Within PET-OMAD-S (machine-learned potential), Ta2P3 [Pnma] is found to have a volume of 16 Å³ per atom.
Within DFT-PBEsol, vacancy-ordered double perovskite cesium hexabromostannate [Fm$\bar{3}$m] is found to have a Poisson's ratio (Hill average) of 0.266, a longitudinal speed of sound in a polycrystal of 2.057 km/s, a transverse speed of sound in a polycrystal of 1.162 km/s and an elastic Debye temperature of 117.6 K.
Cu2CdSnO4 [C2/m] was studied in MACE-MPA-0+D3(BJ) (machine-learned potential), where its formation energy equals -1.2 eV per atom.
Cs2PbO3 [Cmc21] was studied in DFT-PBE, where its theoretical band gap equals 1.5 eV.
Within PW91, CoNiAl2 [P4/mmm] (+4.5% shear strain between [100] and [001]) is found to have a density of states within about 0.2 eV of the Fermi level of 0.457 states/eV per atom, a mean Fermi velocity of 4.864 10⁵ m/s, a spin polarisation near the Fermi level of 20.21 % and a largest spin moment on one atom of 0.532 μB.
NaLiS2 [P3m1] (P3m1 order with 75% unlike pairs) was studied in MS2 (remark: doubtful: it includes the strain energy of another functional's geometry), where its formation energy equals -1.0 eV per atom.
GaBP$_2$ [P$\bar{4}$m2] (-3% (001) biaxial strain) was studied in PET-MAD-S 1.6 (machine-learned potential), where its volume equals 15 Å³ per atom.
Within PBE+U, Hg$_2$MnF$_4$ [Pbam] is found to have a formation energy of -2.0 eV per atom.
Within GW (G0W0 from PBE), ordered In$_{0.5}$Sc$_{0.5}$N [P$\bar{4}$m2] ((001)-plane biaxial strain: +1%, cell clamped out of plane) is found to have a theoretical smallest direct gap of 2.632 eV.
CsInHf$_2$O$_6$ [P4/mmm] (pressure: 6 GPa) was studied in DFT-PBE, where its change in volume equals -3.717 %.
Within HSE06@PBE, SnWO$_5$ [I4mm] (pressure: 12 GPa) is found to have a theoretical smallest direct gap of 3.852 eV.
Within DFT-PBEsol, BaFe$_2$P$_2$ [I4/mmm] (-2% (100) biaxial strain) is found to have a volume of 17 Å³ per atom. Experiment gives unstrained BaFe2P2 (I4/mmm) a volume of 18.35 Å³/atom (diffraction).
BiSbSe$_3$ [Cc] (-1% (100) biaxial strain) was studied in DFT-PBE, where its longest distance from Sb to its first shell of neighbours equals 2.746 Å and its strain normal to the (100) plane equals 0.940 %.
Within DFT-PBEsol, Ca$_2$OF$_2$ [Cmmm] (pressure: 1.5 GPa) is found to have a volume of 14 Å³ per atom.
Within DFT-PBEsol, LiNiO$_2$ (lithium nickel oxide) [C2/m] (+4.5% (100) biaxial strain) is found to have a magnetic moment of 0.2 μB per atom.
Within GFN1-xTB (tight binding), NbW3S7Se [Pm] (+1% uniaxial strain along [100]) is found to have a density of states within about 0.4 eV of the Fermi level of 0.327 states/eV per atom, an energy relative to the unstrained cell of 0.907 meV/atom and a uniaxial stress, positive in tension of 1.585 GPa.
HfTiO4 [Pc] (+3.6% uniaxial strain along [010], other dimensions held) was studied in DFT-PBE, where its energy relative to the unstrained cell equals 12.05 meV/atom and its uniaxial stress, positive in tension equals 9.801 GPa.
Sn$_3$S$_2$Se [C2/m] (-2% [001] uniaxial strain) was studied in rev-vdW-DF2, where its longest distance from Se to its first shell of neighbours equals 3.004 Å and its mean transverse strain equals 0.620 %.
Sn$_6$SSe$_3$Te$_2$ [Pm] was studied in DFT-PBEsol, where its volume equals 27 Å³ per atom.
Within rev-vdW-DF2, AuInPtSn [F$\bar{4}$3m] (remark: doubtful: it includes the strain energy of another functional's geometry) is found to have a formation energy of -0.1 eV per atom.
Within DFT-PBEsol, LiGa$_3$ [Pm$\bar{3}$m] is found to have a theoretical band gap of 0.0 eV.
Within revPBE, Mo$_4$FeCoB$_4$ [P4/m] ((110)-plane biaxial strain: +2%, cell clamped out of plane) is found to have a magnetic moment of 0.2 μB per atom.
Within DFT-PBE, MgCdZn$_2$O$_4$ [Pm] ((001)-plane biaxial strain: +1.6%, cell clamped out of plane) is found to have a hole mass (harmonic mean over directions) of 0.514 m_e, an energy relative to the unstrained cell of 4.962 meV/atom and a mean in-plane stress, positive in tension of 3.774 GPa.
Within LAK, Y2HfSiO7 [Cm] (remark: doubtful: it includes the strain energy of another functional's geometry) is found to have a formation energy of -3.7 eV per atom.
Within rigid-ion Morse (force field), SrCaZr$_2$O$_6$ [P4/mmm] is found to have a volume of 14 Å³ per atom.
PbMgSe$_2$ [R$\bar{3}$m] (pressure: 1 GPa) was studied in hybrid DFT (HSE06), where its theoretical smallest direct gap equals 1.508 eV.
Within revPBE, Mg2SnTiO6 [Pmm2] is found to have an electron effective mass of 0.52 electron masses.
Within PET-OMat-S (machine-learned potential), Rh$_2$CoNiAl$_4$ [P4/mmm] (remark: without LO-TO splitting) is found to have a highest zone-center phonon of 416 cm⁻¹.
ScGa$_2$In$_3$N$_6$ [Cm] was studied in DFT-PBEsol (remark: without LO-TO splitting), where its highest zone-center phonon equals 644 cm⁻¹.
CaF2-type platinum dialuminide (+1% (001) biaxial strain) was studied in PET-OMAD-S (machine-learned potential), where its lowest optical phonon at the zone centre (negative if imaginary) equals 232.7 cm⁻¹.
rock-salt cesium fluoride was studied in DFT (LDA), where its volume equals 24 Å³ per atom. In the lab, it shows a volume of 27.11 Å³/atom (diffraction).
Within MACE-MPA-0 (machine-learned potential), PbZnTiS$_4$ [R3m] (remark: doubtful: it includes the strain energy of another functional's geometry) is found to have a formation energy of -0.7 eV per atom.